Computed values

When Ga$_3$PAsSb in No. 20 is calculated with PET-OMAD-S (machine-learned potential) (remark: without LO-TO splitting), the highest-frequency Γ mode without LO–TO splitting is 345 cm^-1. When BaTiF$_6$ (barium fluorotitanate) in No. 166 (+2.4% axial strain in the [11$\bar{2}$0] direction) is calculated with HLE17, the calculated VBM–CBM gap is 4.50 eV. We ran HSE on GaIn$_5$N$_6$ in No. 21 and found that its calculated E$_g$^dir is 0.786 eV. When Ti2WMoS2Se6 in Pmm2 (+2% biaxial strain in the (010) plane, other dimensions held) is calculated with HSE06+D3(BJ), the calculated VBM–CBM gap is 0.00 eV. We ran SevenNet-l3i5 (machine-learned potential) on La$_2$CdSiO$_6$ in No. 148 and found that its minimum optical phonon frequency ω$_{min}$ at the Γ point (imaginary modes negative) is 103.8 cm^-1. When Sn$_2$InPdNi$_2$ in No. 74 is calculated with GGA-PBEsol, the bulk modulus K is 124 GPa. We ran r²SCAN+SOC on PtTe$_2$ (platinum ditelluride) in No. 139 and found that its average DOS within approximately ±0.2 eV of the Fermi level is 0.652 states/eV per atom. In the lab, HgTe (zinc blende, F-43m) shows a highest zone-centre phonon of 116 cm⁻¹ (film, 1.5 K, resonant Raman scattering). We ran PET-OMAD-S (machine-learned potential) on HgTe in P3221 (+1% biaxial strain in the (11-20) plane) (remark: without LO-TO splitting) and found that its highest-frequency Γ mode without LO–TO splitting is 167 cm^-1. We ran PET-OMat-S (machine-learned potential) on Fe$_4$MnEr in No. 216 and found that its enthalpy of formation is 0.02 eV per atom. When Ga$_3$InP$_4$ in No. 156 is calculated with PET-MAD-S 1.6 (machine-learned potential), the direction-averaged lattice contribution to the thermal conductivity at room temperature is 44.26 W/mK, the κ$_{ph}$(300 K) perpendicular to the c axis is 49.02 W/mK, the lattice contribution to the c-axis thermal conductivity at room temperature is 34.76 W/mK and the mean κ$_{lat}$ of the monoisotopic crystal at room temperature is 46.05 W/mK. When BiHgOSe in No. 5 is calculated with r²SCAN (remark: without LO-TO splitting), the highest-frequency Γ mode without LO–TO splitting is 461 cm^-1. When Ga$_3$NP$_2$ in No. 44 is calculated with GGA-PBEsol, the a is 3.625 angstrom, the b is 10.93 angstrom, the lattice parameter c is 5.084 angstrom, the ρ is 4.700 g cm⁻³, the mean nearest-neighbour (NN) spacing is 2.097 angstrom and the minimum first-shell distance around Ga is 1.959 angstrom.